Simulation summary

CHGNet 0.3.0+D3(BJ) (machine-learned potential) predicts that CH$_3$SiNO (Pnma, #62) (remark: doubtful: it relaxed to a cell whose proportions differ from the given one's by over 8%) has an atomic volume of 13.3 Å3/atom. PBEsol predicts that cubic perovskite TlNiF$_3$ (under biaxial strain of -2% in the (110) plane) has an atomic volume of 13.0 Å3/atom. PET-MAD-S 1.6 (machine-learned potential) gives B7N5P2 (I-4m2) an atomic volume of 7.3 Å3/atom. PET-OMat-S+D3(BJ) (machine-learned potential) predicts that Al3 Ga5 S3 Se5 (P3m1, #156) (P = 1.5 GPa) has an atomic volume of 22.3 Å3/atom. SevenNet-0 (machine-learned potential) predicts that Al3 Au2 Hf1 Pt1 Zr2 (Amm2, #38) has an atomic volume of 18.6 Å3/atom. r2SCAN predicts that hafnium zirconium nitride (HfZr$_2$N) (Immm, #71) has an atomic volume of 18.1 Å3/atom. rev-vdW-DF2 gives S (C2/c) (at 1.5 GPa) an atomic volume of 22.2 Å3/atom. Experiment gives S (C2/c) at ambient pressure a volume of 25.31 Å³/atom (163 K, diffraction). PBEsol predicts that InGaPSb (P2221) (+2% biaxial strain in the (001) plane) has an atomic volume of 27.3 Å3/atom. r2SCAN gives B11 TiAu (under biaxial strain of +2% in the (001) plane) an atomic volume of 17.2 Å3/atom. Measurements on unstrained TiAu (Pm-3m) find a volume of 17.23 Å³/atom (diffraction). PBEsol gives Co$_3$Pt$_2$Cu intermetallic (C2/m, #12) (under biaxial strain of -2.25% in the (001) plane) an atomic volume of 12.1 Å3/atom. MS-PBEl gives HfPd$_2$In intermetallic (P4/mmm, #123) (under uniaxial strain of +1.5% in the [100] direction) an atomic volume of 18.0 Å3/atom. SCAN+rVV10 predicts that Xe (P63/mmc) has an atomic volume of 57.7 Å3/atom. r2SCAN gives lithium iron oxide (LiFeO$_3$) (R$\bar{3}$, #148) an atomic volume of 9.2 Å3/atom. PBEsol gives Ta$_3$Ti$_3$WIr$_5$ intermetallic (Cmm2, #35) (P = 2.5 GPa) an atomic volume of 15.1 Å3/atom. r2SCAN gives As1 Au1 O2 Ti4 (P$\bar{6}$m2, #187) an atomic volume of 13.3 Å3/atom. MS1 gives Al4 As3 Sb1 (P$\bar{4}$m2, #115) an atomic volume of 24.8 Å3/atom. SevenNet-0 (machine-learned potential) gives AuPd$_4$NiSn$_2$ intermetallic (Amm2, #38) an atomic volume of 16.5 Å3/atom. BLYP gives Ca4 Cl1 Sb1 Se2 (I4/mmm, #139) an atomic volume of 29.3 Å3/atom. PET-MAD-S 1.6 (machine-learned potential) gives NbPtCu$_4$ intermetallic (F$\bar{4}$3m, #216) (under biaxial strain of +1.2% in the (001) plane) an atomic volume of 13.0 Å3/atom. PBEsol predicts that silver iron iodide (AgFeI$_4$) (C2, #5) has an atomic volume of 36.2 Å3/atom. HSE06 predicts that Cu$_7$Al intermetallic (Fm$\bar{3}$m, #225) has an atomic volume of 12.2 Å3/atom. HSE12s gives Sc$_3$Ag$_2$Hg intermetallic (P4/mmm, #123) an atomic volume of 20.8 Å3/atom. MACE-MPA-0 (machine-learned potential) gives Ba1 O6 Pb1 Te1 (P312, #149) an atomic volume of 17.4 Å3/atom. r2SCAN gives Mo$_2$Ir$_3$Co$_3$ intermetallic (Pm, #6) (under uniaxial strain of +0.5% in the [100] direction) an atomic volume of 13.2 Å3/atom.